When MoPd8 [I4/mmm] is calculated with PET-OMAD-S (machine-learned potential), the bulk elastic modulus is 207 GPa.

When Nb2C (niobium subcarbide) [P-3m1] is calculated with SG4, the DOS within ~0.4 eV of E_F is 0.527 states/eV per atom.

We ran HSE on InGaAlP3(110) surface [Cmc2_1] (7.7 Å film) and found that its ionization potential is 6.00 eV.

When a two-dimensional structure of ordered PbS0.5Te0.25Se0.25 is calculated with WC, the computed E_gap is 1.27 eV.

We ran r²SCAN on Mn3Ga2Al2(100) surface [C2/m] (4.0 Å film) and found that its electron work function is 4.36 eV.

We ran SG4 on barium on the cesium site (10-fold site) in CsPH [P1] (1 in 12) and found that its substitution energy E_sub is 0.08 eV.

When Nb2VAu2 [I4/mmm] is calculated with HSE, the DOS within ~0.4 eV of E_F is 0.543 states/eV per atom.

When Nb2WSe4S2 [Cm] is calculated with rVV10, the mean atomic volume is 21.7 Å³ per atom.

We ran r²SCAN on the (110) surface of BaCaZn [P4/nmm] (10.9 Å film) and found that its surface energy per unit area is 0.45 J/m^2.

When Zr3Au2In [P4/mmm] is calculated with GGA-PBEsol, the elastic tensor component C33 is 188.1 GPa, the elastic tensor component C44 is 83.99 GPa, the isotropic Poisson ratio (VRH) is 0.345, the isotropic aggregate V_P is 4.086 km/s, the S-wave velocity of the polycrystalline material is 1.989 km/s and the Θ_D (elastic) is 246.3 K.

When La2ScGe2(100) surface [P4/mbm] (7.5 Å film) is calculated with BEEF-vdW, the electron work function is 2.83 eV.

We ran r²SCAN on chromium on the calcium site in scheelite-type calcium molybdate [I4_1/a] (1 in 4) and found that its substitution energy E_sub is 4.89 eV.

When neutral antisite zirconium on the indium sublattice in ScZr9In2 [P4/mmm] (24-atom cell) is calculated with DFT-LDA, the DOS within ~0.4 eV of E_F is 1.282 states/eV per atom.

When neutral antisite lithium on the yttrium sublattice in scheelite yttrium lithium fluoride (24-atom cell, from the pure elements) is calculated with r²SCAN (remark: doubtful: the cell, or its vacuum, may be too small for this result), the defect formation enthalpy ΔH_f is 13.80 eV.

We ran HSE on neutral antisite indium on the gold sublattice in AuCuIn2Sn4 [P3m1] (32-atom cell, from the pure elements) (remark: doubtful: it includes the strain energy of another functional's geometry) and found that its defect formation enthalpy ΔH_f is 0.69 eV.

When a film, in (001) orientation, of BaSnCuSe3 (about 9 Å thick (on the ordered crystal's own axes), with S for the outermost Se) is calculated with GGA-PBEsol, the DOS within ~0.2 eV of E_F is 0.599 states/eV per atom.

When Y2IrGa3 [P63/mmc] is calculated with r²SCAN, the mean atomic volume is 18.6 Å³ per atom.

When the (10-11) facet of TiAl (titanium aluminide) [R-3m] (10.0 Å film) is calculated with r²SCAN, the DOS within ~0.2 eV of E_F is 0.884 states/eV per atom.

We ran PBEsol+DMFT on neutral antisite iron on the titanium sublattice in TiFe4In [F-43m] (24-atom cell) and found that its maximum long-time d-shell magnetic moment in the paramagnetic phase is 2.535 μ_B and its maximum equal-time d-shell moment is 2.765 μ_B.

We ran r²SCAN on Mn3Ga2Al [P2/m] and found that its length of lattice vector a is 3.808 Å, its lattice parameter b is 3.732 Å, its length of lattice vector c is 6.012 Å, its D_calc is 6.787 g/cm^3, its average nearest-neighbor distance ⟨d_NN⟩ is 2.657 Å and its mean Ga–neighbor distance (12 nearest neighbors) is 2.675 Å.

When hcp gold is calculated with r²SCAN, the mean atomic volume is 17.6 Å³ per atom. As measured, it has a volume of 17.77 Å³/atom (diffraction).

We ran r²SCAN+rVV10 on BaSrCuAsO [Pm] and found that its E_form is -1.63 eV/atom.

When CaV3O8 [C2/m] is calculated with r²SCAN+rVV10, the computed E_gap is 0.00 eV.

When neutral antisite scandium on the yttrium sublattice (site 3 of 3) in ordered Y3Sc0.5Al0.5N4 [R-3m] (48-atom cell, from the pure elements) is calculated with PET-MAD-S 1.6 (machine-learned potential), the defect formation enthalpy ΔH_f is -0.43 eV.